DFT results

Calculations on GaB₃N₂As₂ [Pmm2] with rev-vdW-DF2 yield a theoretical minimum direct band gap of 1.026 eV.

Calculations on Mg2VO4 [Fd-3m] (spins alternating (001) planes) with LAK (remark: doubtful: it includes the strain energy of another functional's geometry) yield a ΔE with respect to the FM-initialized state of 31.41 meV per V atom.

Calculations on CdZnS₂ [P3m1] (+2% uniaxial strain parallel to [0001]) with HSE06@PBE yield a theoretical energy band gap of 2.31 eV.

With RPBE, we obtain for a 2D form of BiSbSe₂Te (uniaxial Δa/a0 = +4% at fixed transverse dimensions, with a the shortest lattice vector) a theoretical energy band gap of 0.75 eV.

Calculations on quartz-type gallium(III) phosphate ((0001)-plane biaxial strain: +2%, cell clamped out of plane) with HSE06@PBE yield a theoretical energy band gap of 6.19 eV. Measurements on unstrained GaPO4 (P3121) find a band gap of 7.1 eV.

With r2SCAN+D3(BJ), we obtain for Mo₂S₃Se [P2₁/m] ((001) biaxial strain, ε = -2.4%) an average volume per atom of 17.9 Å³/atom.

With LDA, we obtain for elemental lithium [P6₃/mmc] a density of states within about 0.2 eV of the Fermi energy of 0.488 states/eV per atom and an average Fermi velocity of 7.471 10⁵ m/s.

With LDA, we obtain for Cd₃BiNAs₂ [P6̄m2] a density of states within about 0.2 eV of the Fermi energy of 0.252 states/eV per atom.

With PBE+U, we obtain for Ni₅CrO₈ [R3̄m] an a of 5.852 angstrom and a c-axis length of 14.73 angstrom.

With LDA, we obtain for TiSi₂O₆ [C222] a calculated density of 2.379 g/cc, a mean NN distance of 1.638 angstrom, an a of 5.134 angstrom, a b of 9.371 angstrom, a c-axis length of 5.803 angstrom and a mean distance d_avg of the 4 nearest atoms from the Ti site of 1.787 angstrom.

Calculations on ScAlN2 [R-3m] with r2SCAN+D3(BJ)-ATM (remark: without LO-TO splitting) yield an ω_max(Γ) of 708 cm⁻¹.

Calculations on Sr₂PdTeO₆ [I4/m] with PBE yield an electron effective mass of 1.21 m₀.